PBEsol run on Ag2Hg2TiS4 in I-42m finished: volume = 21.4 Å³/atom
MACE-MPA-0 (machine-learned potential) run on BaCu2Se2 in Pnma, No. 62, -1.2% biaxial strain in the (001) plane finished: volume = 22.1 Å³/atom [experimental value: unstrained BaCu2Se2 (Pnma): volume 21.78 Å³/atom (diffraction)]
HSE06 run on HfV2WO10 in P4, at 2.5 GPa finished: volume = 12.9 Å³/atom
MACE-MPA-0 (machine-learned potential) run on Mg2PdO3 in Immm, No. 71 finished: volume = 10.3 Å³/atom
LDA run on HfMnGaC in P-6m2, No. 187, no spin finished: volume = 12.8 Å³/atom
r2SCAN+D3(BJ) run on 2H-TaS2 in P63/mmc finished: volume = 19.2 Å³/atom [experimental value: volume 19.18 Å³/atom (diffraction)]
PBEsol run on Sr3Ca3HfO8 in C2/m, +1% uniaxial strain along [001] finished: volume = 15.8 Å³/atom
PBEsol run on Mn2Rh5Cu in I4/mmm, No. 139 (remark: not the ground state) finished: volume = 13.0 Å³/atom
PET-OMAD-S (machine-learned potential) run on InBiSe2 in Pm finished: volume = 26.6 Å³/atom
MEAM (force field) run on Mn4Ni5 in I4/mmm, No. 139, -3% biaxial strain in the (001) plane (remark: not the ground state) finished: volume = 11.3 Å³/atom
MACE-MPA-0 (machine-learned potential) run on Pd2P in Cmc2_1, No. 36 finished: volume = 15.0 Å³/atom
r2SCAN run on CaTe2O5 in C2/c, No. 15 finished: volume = 16.5 Å³/atom [experimental value: CaTe2O5 (P21/c): volume 16.87 Å³/atom (293 K, diffraction)]
r2SCAN+D3(BJ) run on C4H5N3O5 in P-1 finished: volume = 9.4 Å³/atom [experimental value: volume 9.84 Å³/atom (170 K, diffraction)]
PBEsol run on Ta2Mo2CN3 in P3m1, No. 156, +1% uniaxial strain along [0001] finished: volume = 10.4 Å³/atom
HSE06 run on Au3Ni4In2 in C2/m, -2% biaxial strain in the (001) plane finished: volume = 14.6 Å³/atom
optPBE-vdW run on RuPt3Al4 in P4/mmm, No. 123 finished: volume = 14.5 Å³/atom